Calculated properties

BaSrHf2O6 (Fm-3m) (-1.2% biaxial strain in the (001) plane) was studied in r²SCAN, where its volume per atom equals 13.9 A^3/atom.
Within GGA-PBEsol, Heusler LuCu2In (Fm-3m) (at 15 GPa) is found to have a volume per atom of 15.0 A^3/atom. In experiments on LuCu2In (Fm-3m) at ambient pressure, the volume is 17.24 Å³/atom (diffraction).